formula; symmetry; system; functional; remark; result; measured
chalcopyrite CuGaSe2; I-42d; (110) surface, 4.0 Å film; PBE+U; -; E_vac − E_CBM 3.83 eV; CuGaSe2 (I-42d): electron affinity = 4 eV
cubic zinc monosulfide; -; In atom occupying a Zn lattice site (InZn), 1 in 16; PBEsol; -; "total magnetization of the cell 0.923 μ_B; largest single-site spin moment (m_max) 0.228 μ_B"; -
In2TeSe; P3m1; sheet, 1 layer; PET-MAD-S 1.6+D3(BJ) (machine-learned potential); -; cleavage energy 0.29 J/m2; -
(110) triiron aluminide surface; No. 225; 6.1 Å film; MEAM (force field); -; surface energy 2.10 J/m2; -
CdZnAsCl; No. 160; neutral Zn vacancy defect (VZn), 28-atom cell, from the pure elements; PBEsol; -; energy of formation 1.76 eV; -
barium tin tetrafluoride; No. 129; two-dimensional structure, 2 layers; rev-vdW-DF2; -; IP 5.77 eV; -
MnCoP; Pnma; (010) surface, 3.4 Å film; SevenNet-l3i5 (machine-learned potential); -; surface energy 2.03 J/m2; -
(001) cubic lithium iodide surface; -; 5.9 Å film; HSE06@PBE; -; theoretical energy band gap 5.15 eV; bulk LiI (NaCl structure, Fm-3m): band gap = 6.1 eV
WRh₃; No. 194; neutral W vacancy defect (VW), under +1% of biaxial strain in the (0001) plane, 24-atom cell; PBE; -; "mean radial displacement of the defect's first coordination shell (positive outward) 0.007 Å; greatest distance moved by any host atom 0.048 Å"; -
InGaO3; R-3; -; PBEsol; -; volume per atom 11.1 A^3/atom; InGaO3 (P63/mmc): volume = 11.42 Å³/atom (diffraction)
LaAgO₂; No. 194; neutral Ag vacancy defect (VAg), 32-atom cell; PBE; -; "mean radial displacement of the defect's first coordination shell (positive outward) 0.195 Å; greatest distance moved by any host atom 0.195 Å"; -
(110) Heusler MnCo₂Si surface; -; 7.9 Å film; PBEsol; -; magnetic moment per atom 1.10 μB per atom; -
CrMnAs₂; -; (010)-oriented film, about 12 Å thick (on the ordered crystal's own axes), with V for the outermost Cr; PBEsol; -; "avg. NN distance r_NN 2.352 Å; vertical distance between the top and bottom atoms 11.30 Å; shortest interatomic distance between a substituted site and the remainder of the film 2.325 Å"; -
ordered InSe₀.₇₅S₀.₂₅; No. 8; two-dimensional structure, 2 layers; HSE06@PBE; doubtful; IP 6.26 eV; -
Na3Bi; Fm-3m; Ge substituting for Bi, 1 in 8; PBE+D3(BJ); -; "total magnetization of the cell 1.074 μ_B; largest single-site spin moment (m_max) 0.317 μ_B"; -
(010) ordered W₀.₅Mo₀.₅Si₂ surface; No. 65; 7.8 Å film; r2SCAN+rVV10; doubtful: it includes the strain energy of another functional's geometry; surface energy 2.80 J/m2; -
Mg₃Sc; No. 44; -; LDA; -; average DOS within approximately ±0.4 eV of the Fermi level 0.922 states/eV per atom; -
Pt3Pd2Ni3Si4; Pm; As substituting for Si (next to 2 Ni, 1 Pd and 4 Pt), 1 in 8; LDA; doubtful: the average over energy may be far from the value at the Fermi level itself, and can even change the other way; average DOS within approximately ±0.4 eV of the Fermi level 0.237 states/eV per atom; -
AlScO₃; No. 156; two-dimensional structure, 2 layers; PBE+D3(BJ); doubtful; vacuum work function 8.74 eV; -
Hf₂ZrS₃Se₃; No. 8; two-dimensional structure, 2 layers; vdW-DF-C09; -; cleavage energy 0.45 J/m2; -
ordered In₀.₄Ga₀.₄Al₀.₂P; No. 160; -; PBEsol; doubtful; "mean high-frequency relative permittivity 10.63; n_avg (long-wavelength limit, mean over directions) 3.260"; -
(001) rock-salt indium mononitride surface; No. 225; 11.6 Å film; r2SCAN+rVV10; -; vacuum work function 4.35 eV; -
(101) L1₀-ordered AuAg surface; -; 14.4 Å film; PBEsol; -; vacuum work function 4.93 eV; -
CaF2; Fm-3m; (111) surface, 18.8 Å film; r2SCAN+D4; -; surface energy 0.55 J/m2; surface energy = 0.45 J/m² (fluorite, single crystal, (111) face, cleavage)
ordered WGe₀.₇₅Si₁.₂₅; No. 8; neutral interstitial H (Hᵢ), 36-atom cell, from the pure elements; PBEsol; -; energy of formation 1.14 eV; -
ordered Sn₀.₅Ge₀.₅ScSbS₄; No. 21; -; PET-MAD-S 1.6 (machine-learned potential); doubtful: the cell and its end members may not have kept one structure; formation energy referenced to the I4̄m2 phases of SnScSbS₄ and GeScSbS₄ -0.855 meV per atom; -
ordered CuInS₀.₅Te₀.₅Se; No. 5; -; PBE+D3; doubtful: it includes the strain energy of another functional's geometry; formation energy referenced to the C2 phases of Cu₂In₂SSe₃ and Cu₂In₂STe₃ 3.634 meV per atom; -
BaPbSSe; No. 160; neutral Pb vacancy defect (VPb), 28-atom cell, from the pure elements; PW91; doubtful: it includes the strain energy of another functional's geometry; energy of formation 3.24 eV; -
(001) molybdenum surface; -; 7.8 Å film; PBEsol; -; average DOS within approximately ±0.2 eV of the Fermi level 1.379 states/eV per atom; -
In₅GaN₃As₃; No. 157; P atom occupying an As lattice site (PAs) (next to 1 Ga and 3 In), 1 in 9; PBE; -; average DOS within approximately ±0.4 eV of the Fermi level 0.206 states/eV per atom; -
ordered In₀.₅Al₀.₅P; No. 26; neutral Al vacancy defect (VAl), 32-atom cell; PBEsol; -; "mean radial displacement of the defect's first coordination shell (positive outward) -0.245 Å; greatest distance moved by any host atom 0.337 Å"; -
γ-InSe; R3m; -; PBE+D3(BJ); -; formation energy -0.48 eV per atom; formation enthalpy = -118 kJ/mol (at 298 K)